Simulation summary

Crystal  Symmetry  System  experimental value  Functional  Remark  Result
B2Al3P4As  R3m  -  -  PET-MAD-S 1.6 (machine-learned potential)  -  enthalpy of formation -0.3 eV per atom
GaAlP2  P3m1  -  -  PET-OMat-S (machine-learned potential)  -  volume per atom 21 Å^3/atom
TiMoN2 (titanium molybdenum nitride)  P-6m2  -  -  revPBE  -  DOS near E_F (about ±0.2 eV) 0.338 states/eV per atom; mean Fermi speed 2.083 10⁵ m/s
WMo2CrN4 (tungsten molybdenum chromium nitride)  P3m1  -4.5% uniaxial strain along [0001]  -  PET-OMat-S (machine-learned potential)  -  volume per atom 9 Å^3/atom
Cd3SeTe2  I-4m2  -  -  DFT (LDA)  -  incompressibility 52 GPa
ZrGeSi2O8  P3  -  -  DFT (PBE)  -  volume per atom 19 Å^3/atom
cubic BaZrO3  -  +2% uniaxial strain along [111]  unstrained BaZrO3 (cubic perovskite, Pm-3m): smallest direct gap 4.89 eV (UV-visible transmittance)  HSE06@PBE  -  calculated direct band gap 5.165 eV
Janus SnSSe  P3m1  -  -  DFT (LDA)  -  volume per atom 23 Å^3/atom
AlB5N6  R32  +1% biaxial strain in the (0001) plane  -  DFT (LDA)  -  electron effective mass m* 0.99 m0
Y3AlO6 (yttrium aluminum oxide)  R3  -  -  DFT (PBEsol)  -  elastic stiffness c33 179.2 GPa; elastic stiffness c44 74.40 GPa; Poisson's ratio from the Hill-averaged bulk and shear moduli 0.301; polycrystalline longitudinal sound velocity 6.902 km s⁻¹; speed of sound (shear waves, polycrystal) 3.685 km s⁻¹; Debye temperature from elastic wave velocities 528.5 K
wurtzite AlAs  P6_3mc  -  AlAs (F-43m): volume 22.67 Å³/atom (diffraction)  r2SCAN+D3(BJ)-ATM  -  volume per atom 23 Å^3/atom
In4P2AsSb  Pm  -  -  DFT (PBE)  -  length of lattice vector a 7.577 Å; b-axis length 4.369 Å; lattice constant c 7.594 Å; ρ_calc 5.025 g/cc; ⟨d_NN⟩ 2.630 Å; conventional-cell β 109.3 °
Pt2Cu3Al3 intermetallic  P-6m2  -  -  SevenNet-l3i5 (machine-learned potential)  without LO-TO splitting  top zone-centre optical mode 364 cm-1
CoNi2Sn6  I4/mmm  -  -  DFT (PBE)  -  min. optical phonon freq. at Γ (imag. as negative) 57.73 cm-1
InAlS3 (indium aluminum sulfide)  Cm  -2% uniaxial strain along [010]  -  B3LYP  -  calculated direct band gap 3.099 eV
Nb2W2CN  P4mm  -  -  DFT (PBEsol)  -  calculated band gap 0.0 eV